At the HSE06 level, La5ScIn2N2 in I4/mmm shows a DOS within ~0.4 eV of EF of 0.400 states/eV per atom, an arithmetic mean of the Voigt and Reuss shear moduli of 49.37 GPa, a VRH-averaged elastic modulus E of 121.4 GPa, an ω_max(Γ) of the simulation cell of 415.8 1/cm, a Poisson's ratio from the Hill-averaged bulk and shear moduli of 0.230 and a speed of sound (longitudinal, polycrystalline) of 4.650 km s⁻¹. According to HSE06+D3, berndtite (SnS2) in P-3m1 (ε_biax = -1.6% in the (10-10) plane) has a calculated direct band gap of 2.834 eV, an elastic strain energy of 3.250 meV atom⁻¹ and a mean in-plane stress σ∥ (positive = tensile) of -1.349 GPa. Measurements on unstrained SnS2 (CdI2 type (C6), P-3m1) find a smallest direct gap of 2.88 eV (direct transition, optical absorption). According to PBEsol+SOC, TaVN in P31m has a DOS within ~0.2 eV of EF of 0.433 states/eV per atom. According to PBEsol+DMFT, Sr2RhGa in R3m has a largest local d moment surviving at long times in the paramagnet of 0.053 μ_B, a largest instantaneous d-shell magnetic moment of 1.053 μ_B and a quasiparticle mass enhancement of 1.026. According to r2SCAN, high-pressure clinoenstatite (MgSiO3) in C2/c (-0.75% biaxial strain in the (001) plane) (remark: without LO-TO splitting) has a maximum zone-center phonon frequency (no LO-TO splitting) of 1080 1/cm. In experiments on unstrained MgSiO3 (R-3), the highest zone-centre phonon is 802 cm⁻¹ (powder, 293 K, Raman spectroscopy). At the r2SCAN level, ZnPt in Pm-3m shows a V/N of 14 Å^3/atom. When ZnPt (P4/mmm) is measured, the volume is 14.40 Å³/atom (diffraction). According to Hartree-Fock, Ga2AlBP4 in P3m1 has a V/N of 19 Å^3/atom. According to r2SCAN, In2AlGaS4 in P1 has a calculated direct band gap of 1.493 eV. According to r2SCAN, HfAl5 in Cmmm has a V/N of 17 Å^3/atom. At the r2SCAN level, ordered CdSe0.2Te0.8 in R3m (ε_biax = -1% in the (0001) plane) shows a lowest zone-center optical phonon frequency (negative if imaginary) of 20.87 1/cm. According to r2SCAN, 4H hexagonal Ag (-2.4% uniaxial strain parallel to [11-20]) has a V/N of 17 Å^3/atom. In the lab, unstrained Ag (P63/mmc) shows a volume of 18.04 Å³/atom (diffraction). According to PBEsol, La2Hf2O7 in C2/m has a calculated Eg of 4.1 eV. Measurements on La2Hf2O7 (pyrochlore, Fd-3m) find an optical gap of 5.55 eV (film, indirect, annealed at 950 C, transmittance Tauc plot). According to PET-OMat-S (machine-learned potential), cadmoselite (CdSe) has a directionally averaged lattice thermal conductivity κL at room temperature of 8.483 W/m·K, a phonon thermal conductivity perpendicular to the c-axis at room temperature of 7.954 W/m·K, a c-axis component of the lattice thermal conductivity tensor at room temperature of 9.540 W/m·K and an average κL at room temperature (isotopically pure) of 8.655 W/m·K. Experimentally, it has a thermal conductivity of 0.09 W/(cm K) (wurtzite, 300 K), a thermal conductivity of 6.2 W/(m K) (hexagonal, point group 6mm, single crystal, in the basal plane, 293 K) and a thermal conductivity of 6.9 W/(m K) (hexagonal, point group 6mm, single crystal, along c, 293 K). At the SG4 level, SrMgIn4Pd2 in Immm shows a DOS within ~0.2 eV of EF of 0.396 states/eV per atom. At the r2SCAN level, Y2Co2In in Immm shows a DOS within ~0.4 eV of EF of 0.743 states/eV per atom, a spin polarisation of the electronic states near the Fermi level of -39.32 %, an ω_max(Γ) of the simulation cell of 274.7 1/cm and a largest local magnetic moment (spin contribution) of 1.615 μ_B. According to PBEsol+SOC, Pr2Sn2O5S2 in I4/mmm (cell parameters taken from Pr2Ti2O5S2) has a DOS within ~0.4 eV of EF of 1.091 states/eV per atom, a largest local magnetic moment (spin contribution) of 1.793 μ_B and a maximum absolute local orbital moment of 1.651 μ_B. At the vdW-DF3-opt2 level, Rb4H4TeS3 in Cm shows a calculated direct band gap of 1.330 eV. At the PET-OMat-S (machine-learned potential) level, Bi2O2S in P-3m1 (under biaxial strain of +2% in the (0001) plane, other dimensions fixed) (remark: without LO-TO splitting) shows a maximum zone-center phonon frequency (no LO-TO splitting) of 373 1/cm. At the PBEsol level, ScZr2Si in I-4m2 (remark: without LO-TO splitting) shows a maximum zone-center phonon frequency (no LO-TO splitting) of 259 1/cm. According to PBEsol, Al4CO4 in Cmc2_1 (ε_biax = +1% in the (001) plane) has an elastic strain energy of 1.836 meV atom⁻¹ and a mean in-plane stress σ∥ (positive = tensile) of 2.344 GPa. According to HISS, AlSn2GeC3N in Pm has a calculated Eg of 3.0 eV. At the CAM-B3LYP+SOC level, ordered Hg0.75Zn0.25S0.75Se0.25 in Pm shows a V/N of 25 Å^3/atom. At the PBEsol level, VCrO2 in R-3m (remark: not the ground state) shows a V/N of 10 Å^3/atom. At the r2SCAN level, BeZn3STe3 in R3m shows a formation enthalpy of -0.6 eV per atom. According to PBEsol, RbS3Br in R3m (remark: without LO-TO splitting) has a maximum zone-center phonon frequency (no LO-TO splitting) of 516 1/cm. According to evGW@r2SCAN, ordered In0.5Al0.5YN2 in I-4 has a calculated Eg of 3.0 eV. At the revM06 level, ordered Mg0.5Cd0.5Te in R3m shows a calculated direct band gap of 3.639 eV. According to LDA, K2AgLiTeSe in I212121 has a formation enthalpy of -1.0 eV per atom. According to r2SCAN+D3(BJ)-ATM, B7NAs6 in R3 has a formation enthalpy of -0.1 eV per atom. According to HSE06, InSnSb2 in R-3m has a lowest zone-center optical phonon frequency (negative if imaginary) of 79.32 1/cm. According to HSE06, SnGeSiO6 in P312 (-3% biaxial strain in the (0001) plane) has a V/N of 9 Å^3/atom. According to r2SCAN, Ti3TaC in Pm-3m has a density ρ of 7.460 g/cm³, a mean nearest-neighbour (NN) spacing of 2.282 Å, a lattice parameter a of 4.216 Å and a mean distance between the carbon site and the 6 closest atoms of 2.108 Å.